At the r2SCAN+D3(BJ) level, the (110) surface of NaAuC2 (P4/mmm) (10.5 Å film) shows an EA of 3.9 eV.
According to TASK, an atomically thin sheet of PtS<sub>2</sub> (R-3m, rhombohedral) (N = 2 layers) has an EA of 4.4 eV.
At the SCAN+rVV10 level, a (010)-oriented surface of Mg<sub>6</sub>S<sub>5</sub>Se (C2/m, monoclinic) (16.6-Å-thick slab) shows an EA of 3.0 eV.
At the LAK level, the (11-20) surface of KBr3 (R-3m) (10.6 Å film) shows an EA of 4.0 eV.
Experiment gives HfO2 (phase not stated) an electron affinity of 2.7 eV. At the DFT (PBEsol) level, the (010) surface of HfO2 (Pmn21) (10.2 Å film) shows an EA of 4.4 eV.
According to DFT (r2SCAN), a (010)-oriented surface of Cd<sub>4</sub>S<sub>3</sub>Te (Cm, monoclinic) (4.2-Å-thick slab) has an EA of 3.5 eV.
In experiments on Nb2O5 (phase not stated), the electron affinity is 4.25 eV (from conduction band minimum versus vacuum). According to DFT (PBEsol), a (010)-oriented surface of R-Nb<sub>2</sub>O<sub>5</sub> (7.6-Å-thick slab) has an EA of 4.1 eV.
As measured, GeS (Pnma) has an electron affinity of 4.11 eV (photoemission ionisation energy minus band gap). At the rVV10 level, a sheet of GeS (P63mc) (3 layers) (remark: doubtful: the smearing may have much effect on the result) shows an EA of 6.0 eV.
According to MS1, the (11-20) surface of RbSnInCl6 (P312) (7.0 Å film) has an EA of 3.1 eV.
According to PBEsol+D3(BJ), a (11-20)-oriented surface of Al<sub>4</sub>P<sub>2</sub>AsSb (P3m1, trigonal) (6.0-Å-thick slab) has an EA of 4.5 eV.
At the rVV10 level, a sheet of Sn2HfSiO6 (R3) (1 layer) shows an EA of 2.0 eV.
According to DFT (PBEsol), the (100) surface of CsBeF3 (P212121) (4.8 Å film) has an EA of 0.8 eV.
At the MS1 level, a (110)-oriented surface of CsO (Cmce, orthorhombic) (8.0-Å-thick slab) shows an EA of 0.6 eV.
According to DFT-LDA, an atomically thin sheet of RhSbSe<sub>4</sub> (C2/m, monoclinic) (N = 2 layers) has an EA of 5.0 eV.
At the mBEEF level, the (110) surface of MgHN (Ama2) (7.0 Å film) shows an EA of 2.4 eV.
According to r2SCAN+D3(BJ)-ATM+SOC, the (001) surface of CuPtBiS3 (P212121) (18.7 Å film) has an EA of 4.3 eV.